With r2SCAN meta-GGA, we obtain for BaCe₂CoS₅ (space group I4/mcm, no. 140) a highest magnetic moment on any atom of 2.23 μB.
With r2SCAN meta-GGA, we obtain for K₄Re₂OCl₁₀ (space group I4/mmm, no. 139) a highest magnetic moment on any atom of 1.06 μB, a saturation magnetisation μ_0M_s of 0.00 T and a magnetic energy difference ΔE = E_other − EFM (lowest-energy other order) of -302 meV per magnetic atom.
With r²SCAN+rVV10, we obtain for CsVTe₂ (space group C2/c, no. 15) (remark: the magnetic order is undecided) a highest magnetic moment on any atom of 1.98 μB, a saturation magnetisation μ_0M_s of 0.15 T and a magnetic energy difference ΔE = E_other − EFM (lowest-energy other order) of 1 meV per magnetic atom.
Calculations on RbPdF4 (space group C2/c) with r2SCAN meta-GGA yield a highest magnetic moment on any atom of 0.52 μB, a saturation magnetisation μ_0M_s of 0.00 T and a magnetic energy difference ΔE = E_other − EFM (lowest-energy other order) of -90.9 meV per magnetic atom.
With r²SCAN+U, we obtain for MnScF₆ (space group C2/c, no. 15) a highest magnetic moment on any atom of 3.34 μB, a saturation magnetisation μ_0M_s of 0.43 T and a magnetic energy difference ΔE = E_other − EFM (lowest-energy other order) of 3 meV per magnetic atom.
With r2SCAN meta-GGA, we obtain for Ca2MnGe2 (space group Cmcm) a highest magnetic moment on any atom of 3.90 μB, a saturation magnetisation μ_0M_s of 0.00 T, an abs((N_↑ − N_↓)/(N_↑ + N_↓)) at EF of 0.0 % and a magnetic energy difference ΔE = E_other − EFM (lowest-energy other order) of -291 meV per magnetic atom.
When MnO (rocksalt with rhombohedral distortion below the Neel temperature, Fm-3m) is measured, the ordered moment is 4.892 μB (for Mn). Calculations on MnO (space group I4̄m2, no. 119) with GGA-PBE yield a highest magnetic moment on any atom of 3.66 μB, a saturation magnetisation μ_0M_s of 0.00 T, an abs((N_↑ − N_↓)/(N_↑ + N_↓)) at EF of 0.0 % and a magnetic energy difference ΔE = E_other − EFM (lowest-energy other order) of -403 meV per magnetic atom.
With r²SCAN+U, we obtain for Mn₂(SO₄)₃ (space group P2₁2₁2₁, no. 19) (remark: the magnetic order is undecided) a highest magnetic moment on any atom of 3.39 μB, a saturation magnetisation μ_0M_s of 0.00 T and a magnetic energy difference ΔE = E_other − EFM (lowest-energy other order) of 0.0 meV per magnetic atom.
Calculations on Ti₂O₃ (space group C2/c, no. 15) with r²SCAN+U yield a highest magnetic moment on any atom of 0.62 μB, a saturation magnetisation μ_0M_s of 0.00 T and a magnetic energy difference ΔE = E_other − EFM (lowest-energy other order) of -116.2 meV per magnetic atom.
Calculations on EuRe4B4 (space group P42/n) with r2SCAN meta-GGA yield a highest magnetic moment on any atom of 6.59 μB, a saturation magnetisation μ_0M_s of 0.68 T, an abs((N_↑ − N_↓)/(N_↑ + N_↓)) at EF of 22 % and a magnetic energy difference ΔE = E_other − EFM (lowest-energy other order) of 3 meV per magnetic atom.
With r²SCAN+rVV10, we obtain for Gd₂MnC₂Br (space group Amm2, no. 38) (remark: the magnetic order is undecided) a highest magnetic moment on any atom of 7.02 μB, a saturation magnetisation μ_0M_s of 0.00 T, an abs((N_↑ − N_↓)/(N_↑ + N_↓)) at EF of 0.0 % and a magnetic energy difference ΔE = E_other − EFM (lowest-energy other order) of -34.4 meV per magnetic atom.
Calculations on Rb2FeCrBr6 (space group P2/m) with r²SCAN+U+rVV10 yield a highest magnetic moment on any atom of 3.63 μB, a saturation magnetisation μ_0M_s of 0.00 T and a magnetic energy difference ΔE = E_other − EFM (lowest-energy other order) of -5.1 meV per magnetic atom.